Calculated properties

revPBE predicts that a thin film exposing the (001) face of Ba2IrO4 (about 13 Å thick, orientation given in the ordered crystal's axes, with lead in place of the outermost barium) has an average DOS within approximately ±0.2 eV of the Fermi level of 0.600 states/eV per atom.
DFT (r2SCAN) predicts that the (111) surface plane of L12 Zr3Al (thickness t = 10.0 Å) has an average DOS within approximately ±0.2 eV of the Fermi level of 1.405 states/eV per atom.
DFT (PBE) gives a thin film exposing the (100) face of SrZnPF (about 8 Å thick, with nickel in place of the outermost zinc) an average DOS within approximately ±0.2 eV of the Fermi level of 0.304 states/eV per atom.
DFT (PBE) gives the (11-20) surface plane of hexagonal close-packed Rh (thickness t = 6.8 Å) an average DOS within approximately ±0.2 eV of the Fermi level of 1.998 states/eV per atom.
DFT (PBE) gives the (11-20) surface of Ta2BP in R-3m (8.3 Å film) an average DOS within approximately ±0.2 eV of the Fermi level of 0.542 states/eV per atom.
DFT (r2SCAN) gives the (110) surface plane of rock-salt YSb (thickness t = 10.8 Å) an average DOS within approximately ±0.2 eV of the Fermi level of 0.286 states/eV per atom.
DFT (PBEsol) predicts that the (001) surface plane of CoPtSi2 in P21 (thickness t = 4.8 Å) has an average DOS within approximately ±0.2 eV of the Fermi level of 0.598 states/eV per atom.
DFT (PBEsol) gives the (001) surface plane of Ti2WSi6 in C2/m (thickness t = 9.1 Å) an average DOS within approximately ±0.2 eV of the Fermi level of 0.557 states/eV per atom.
rSCAN gives the (11-20) surface plane of FeNiAs4 in R-3m (thickness t = 4.1 Å) (remark: doubtful) an average DOS within approximately ±0.2 eV of the Fermi level of 0.730 states/eV per atom.
DFT (PBE) gives a thin film exposing the (110) face of Al2Cu (thickness ≈ 8 Å) (remark: doubtful) an average DOS within approximately ±0.2 eV of the Fermi level of 0.538 states/eV per atom.
DFT (LDA) predicts that Ni2SeS in P-6m2 has an average DOS within approximately ±0.2 eV of the Fermi level of 0.664 states/eV per atom and an average band velocity magnitude at EF of 3.607 10⁵ m/s.
DFT (PBE) gives the (11-20) surface plane of NaSn2As2 in R-3m (thickness t = 4.1 Å) an average DOS within approximately ±0.2 eV of the Fermi level of 0.466 states/eV per atom.
WC predicts that the (11-20) surface plane of AgAl in R-3m (thickness t = 10.2 Å) has an average DOS within approximately ±0.2 eV of the Fermi level of 0.403 states/eV per atom.
DFT (PBEsol) gives the (11-20) surface plane of ordered Zr0.5Ti0.5N in R-3m (thickness t = 9.3 Å) an average DOS within approximately ±0.2 eV of the Fermi level of 0.371 states/eV per atom.
DFT (r2SCAN) predicts that the (10-10) surface plane of MnSb in P63/mmc (thickness t = 13.8 Å) has an average DOS within approximately ±0.2 eV of the Fermi level of 0.387 states/eV per atom, a spin polarization ratio near the Fermi energy of -2.86 % and a largest local spin magnetic moment μ_spin of 3.702 μ_B.
r²SCAN+rVV10 predicts that Fe2S3 in R-3c (remark: doubtful) has an average DOS within approximately ±0.2 eV of the Fermi level of 0.227 states/eV per atom.
DFT (r2SCAN) gives Ru2Pt in C2/m an average DOS within approximately ±0.2 eV of the Fermi level of 0.895 states/eV per atom.
DFT (PBEsol) gives the (101) surface of PtGe4 in P4/nbm (5.7 Å film) an average DOS within approximately ±0.2 eV of the Fermi level of 0.400 states/eV per atom.
DFT (PBE) gives L12 MnNi3 in Pm-3m an average DOS within approximately ±0.2 eV of the Fermi level of 1.013 states/eV per atom, an average band velocity magnitude at EF of 2.634 10⁵ m/s, a spin polarization ratio near the Fermi energy of 2.47 % and a largest local spin magnetic moment μ_spin of 3.259 μ_B. Measurements on MnNi3 (Pm-3m) find an ordered moment of 3.5 μB (for Mn, neutron diffraction).
DFT (PBE) predicts that the (100) surface plane of SrIn2Al2 in Imm2 (thickness t = 7.1 Å) has an average DOS within approximately ±0.2 eV of the Fermi level of 0.605 states/eV per atom.
DFT (PBEsol) predicts that the (10-11) surface of Ni2Cu3 in R-3m (8.6 Å film) has an average DOS within approximately ±0.2 eV of the Fermi level of 0.891 states/eV per atom.
SCAN gives the (001) surface plane of Al (thickness t = 4.0 Å) (remark: doubtful: the k-mesh, or the interpolation on it, may be too coarse) an average DOS within approximately ±0.2 eV of the Fermi level of 0.399 states/eV per atom.
DFT (PBE) gives the (11-20) surface plane of Be2Co4GaGe in R-3m (thickness t = 5.8 Å) an average DOS within approximately ±0.2 eV of the Fermi level of 0.888 states/eV per atom.
DFT (LDA) gives a thin film exposing the (001) face of PtNi2 (roughly 12 Å in thickness, corresponding to a {110} face of the cubic parent) an average DOS within approximately ±0.2 eV of the Fermi level of 1.784 states/eV per atom, a spin polarization ratio near the Fermi energy of -57.95 % and a largest local spin magnetic moment μ_spin of 0.747 μ_B.
DFT (PBE) gives the (11-20) surface plane of PbGe2C in P-6m2 (thickness t = 7.9 Å) an average DOS within approximately ±0.2 eV of the Fermi level of 0.364 states/eV per atom.
DFT (PBEsol) predicts that NbWC2 in P4/mmm has an average DOS within approximately ±0.2 eV of the Fermi level of 0.402 states/eV per atom and an average band velocity magnitude at EF of 8.166 10⁵ m/s.
optB86b-vdW gives CoAg in P-6m2 an average DOS within approximately ±0.2 eV of the Fermi level of 1.141 states/eV per atom, an average band velocity magnitude at EF of 2.971 10⁵ m/s, a spin polarization ratio near the Fermi energy of -73.82 % and a largest local spin magnetic moment μ_spin of 1.729 μ_B.
DFT (PBE) gives the (110) surface plane of CsCl-type RuSi (thickness t = 6.2 Å) an average DOS within approximately ±0.2 eV of the Fermi level of 0.537 states/eV per atom.
DFT (LDA) predicts that VNbS4 in Cmmm has an average DOS within approximately ±0.2 eV of the Fermi level of 0.655 states/eV per atom.
DFT (PBEsol) gives ordered Hf0.5Ti0.5Si in Pmc21 an average DOS within approximately ±0.2 eV of the Fermi level of 0.285 states/eV per atom.
DFT (LDA) gives the (10-10) surface plane of NiAs-type NiBi (thickness t = 14.2 Å) (remark: doubtful: the k-mesh, or the interpolation on it, may be too coarse) an average DOS within approximately ±0.2 eV of the Fermi level of 0.741 states/eV per atom.
DFT (LDA) predicts that HfTeS2 in P21/m has an average DOS within approximately ±0.2 eV of the Fermi level of 0.082 states/eV per atom.